Calculated properties

Pd3S (Cmcm); HISS (remark: doubtful: the average over energy may be far from the value at the Fermi level itself, and can even change the other way); density of states within about 0.4 eV of the Fermi energy 0.258 states/eV per atom
YAgS2 (C2), (100) surface, 16.6 Å film; HSE06; surface energy 0.51 J m-2
Bi4Sb2Se3Te6 (P3m1), neutral Sb-on-Bi antisite defect (site 2 of 4), 45-atom cell, from the pure elements; r2SCAN+D3(BJ); defect formation enthalpy ΔH_f 0.36 eV
MgScAu2 (Fm-3m); r²SCAN; E_f -0.79 eV per atom
HfZrSe6 (P-1); HSEsol (remark: doubtful: it includes the strain energy of another functional's geometry); ΔE_mix vs. P21/m HfSe3 and P21/m ZrSe3 -0.031 meV atom⁻¹
ZrS (I41md), W at the Zr position, 1 in 18; GGA-PBEsol; substitutional energy 3.94 eV
YMn6Ge6 (P6/mmm); LDA; density of states within about 0.4 eV of the Fermi energy 0.542 states/eV per atom; spin polarization around the Fermi energy 4.17 %; max. atomic spin moment m_s 2.289 Bohr magnetons [experiment: ordered moment = 1.98 μB (for Mn, 2 K, neutron diffraction)]
Nb5Pd2 (I4/mmm), (100) facet, 6.6 Å film; r²SCAN; nearest-neighbor distance averaged over all atoms 2.698 angstrom; vertical distance between the film's topmost and bottommost nuclei 5.176 angstrom; minimum nearest-neighbour distance 2.637 angstrom
La2Cu2O5 (Pbam), (100) facet, 8.1 Å film; r2SCAN+SOC; surface energy 1.65 J m-2
In5N2P3 (Cm), (010) facet, 5.8 Å film; r²SCAN; surface energy 0.85 J m-2
Mo3S3Br (R-3); r²SCAN; density of states within about 0.4 eV of the Fermi energy 0.567 states/eV per atom
BaLaNO (Pmc21), neutral missing N atom, 32-atom cell; r2SCAN0 (remark: doubtful); calculated largest eigenvalue gap in the neighborhood of the Fermi level 1.082 eV
BaNiO3 (P63mc), V substituting for Ni, 1 in 6; GGA-PBEsol; lattice constant a 5.607 angstrom; lattice constant c 4.782 angstrom; average of the 6 shortest interatomic distances from the doping site 1.885 angstrom; atomic volume change ΔΩ/Ω_0 0.502 %
Fe2B (I4/mcm), (100) facet, 5.0 Å film; GGA-PBEsol; surface energy 3.73 J m-2
La3Tl4Sn2 (C2/m); GGA-PBEsol; volume 29.4 Å3/atom
YScIn2N4 (P2/m), neutral Y-on-Sc antisite defect, 32-atom cell; HSEsol; calculated largest eigenvalue gap in the neighborhood of the Fermi level 2.898 eV; calculated energy gap between occupied and unoccupied states 2.898 eV
Fe4CoAl, thin (110)-oriented layer, about 8 Å thick, with In for the outermost Al; GGA-PBEsol; E_vac − E_F 4.68 eV
Ca3Mg4 (P63/m), (10-10) facet, 8.1 Å film; HSE06; calculated band gap E_g 0.00 eV
MgAl2Se4 (I-42m), As at the Se position, 1 in 20; DD-r2SCANH; calculated energy gap between occupied and unoccupied states 2.219 eV; cell spin magnetic moment 1 Bohr magnetons; max. atomic spin moment m_s 0.414 Bohr magnetons
GaSn2Sb (I-42d), (110) facet, 11.2 Å film; optB88-vdW; E_vac − E_F 4.27 eV
MgLaZn2In (I-4m2); GGA-PBEsol (remark: without LO-TO splitting); ω_max(Γ) 239 cm^-1
HfNi7As2 (I4/mmm), (100) facet, 7.4 Å film; GGA-PBEsol; surface energy 1.67 J m-2
Ti6Rh7Al16 (Fm-3m), Hf at the Ti position, 1 in 6; r2SCAN-L; substitutional energy -0.25 eV
TaSi7C8 (Cm), neutral Ta-on-Si antisite (site 7 of 7), 32-atom cell, from the pure elements; HSE06 (remark: doubtful: it includes the strain energy of another functional's geometry); defect formation enthalpy ΔH_f 2.95 eV
Sr2RhCoSi2 (P-4m2); GGA-PBEsol; E_f -0.64 eV per atom
MoPt2Si3 (Pmc21), neutral missing Pt atom (10-fold site), 24-atom cell; MS1; density of states within about 0.4 eV of the Fermi energy 0.252 states/eV per atom
Cd5HgTe6 (P31m); CAM-B3LYP (remark: doubtful: it includes the strain energy of another functional's geometry); ΔE_mix vs. P63mc HgTe and P63mc CdTe 0.888 meV atom⁻¹
FeIr5 (P4/mmm), Ni substituting for Fe, 1 in 8; GGA-PBEsol; substitutional energy 0.06 eV
CaIrB (C2/m), (100) facet, 3.5 Å film; HSE06; calculated band gap E_g 0.00 eV
MgCd6ZnSe8 (I-4m2), neutral O interstitial defect, 32-atom cell, from the pure elements; LDA (remark: doubtful: it includes the strain energy of another functional's geometry); defect formation enthalpy ΔH_f -0.85 eV
M'-type YTaO4, Sr at the Y position, 1 in 4; N12 (remark: doubtful: it includes the strain energy of another functional's geometry); substitutional energy 4.53 eV
Ge2Si7C (R3m), (11-20) facet, 7.5 Å film; r²SCAN; surface energy 1.11 J m-2